DFT results

| crystal | space group | system | functional | result | experiment |
|---|---|---|---|---|---|
| orthorhombic YSc2N3 | Pmmm | neutral antisite Y on the Sc sublattice (site 2 of 3), 24-atom cell | PBEsol | mean outward shift of the defect site's first shell of neighbours 0.062 Å; largest shift of a host atom 0.068 Å | - |
| Ba3Al3SiGe2 | R32 | - | MACE-MPA-0 (machine-learned potential) | shear modulus (Hill average) 29.54 GPa; Young's modulus (Hill average) 71.18 GPa; highest zone-centre vibration of the computed cell 349.2 cm⁻¹; energy of mixing from BaAlGe and BaAlSi in the P-6m2 structure -2.320 meV/atom; Poisson's ratio (Hill average) 0.205; longitudinal speed of sound in a polycrystal 4.265 km/s | - |
| trigonal Cd3SeTe2 | P3m1 | - | bond-order (force field) | volume 31.7 Å³/atom | - |
| scheelite hafnium germanate | - | Al dopant on a Ge site, 1 in 4 | PBE | net spin moment of the cell 1 μB; largest spin moment on one atom 0.104 μB | - |
| HfTiZr2O8 | Fmm2 | Y substituting for Zr, 1 in 4 | PBE | lattice constant a 7.328 Å; lattice constant b 7.157 Å; lattice constant c 10.50 Å; mean distance from the doped site to its 4 nearest neighbours 2.255 Å; change in volume per atom 2.227 % | - |
| FeB-type titanium monosilicide | Pnma | (0 0 1) surface, 5.0 Å film | BLYP | work function 3.70 eV | - |
| orthorhombic MgGe3O4 | Amm2 | - | rVV10 | hole mass (harmonic mean over directions) 1.651 m_e; highest zone-centre vibration of the computed cell 567.3 cm⁻¹ | - |
| tetragonal Ba2SrCaSn4O12 | I4/mmm | - | LDA | volume 13.3 Å³/atom | - |
| mitrofanovite Pt3Te4 | - | - | PET-OMat-S (machine-learned potential) | volume 24.8 Å³/atom | volume 23.21 Å³/atom (diffraction) |
| trigonal MgCdSSe | P3m1 | (11-20) surface, 6.3 Å film | HSE06@PBE | electron affinity 3.42 eV | - |
| orthorhombic tridymite (silica) | C2221 | - | PBE+D3(BJ) | calculated band gap 5.56 eV | SiO2 (phase not stated): band gap 9.0 eV (indirect) |
| hexagonal niobium disulfide | P63/mmc | neutral S vacancy defect, 24-atom cell, S-rich | PBE+D3(BJ) | formation energy 2.74 eV | - |